{"formula": "hexagonal Sc2(SeO3)3", "sg": "P63/m, no. 176", "xc": "r2SCAN+rVV10", "cell volume per atom [A^3/atom]": 15.2, "experiment": "volume 15.68 Å³/atom (diffraction)"}
{"formula": "rhombohedral SrPdF6", "sg": "R-3, no. 148", "xc": "r2SCAN", "cell volume per atom [A^3/atom]": 12.7}
{"formula": "orthorhombic RhPtGa", "sg": "Pnma, no. 62", "xc": "r2SCAN", "cell volume per atom [A^3/atom]": 14.3}
{"formula": "tetragonal Sr3PtBO2N", "sg": "P4/nmm, no. 129", "xc": "r2SCAN+rVV10", "cell volume per atom [A^3/atom]": 16.0}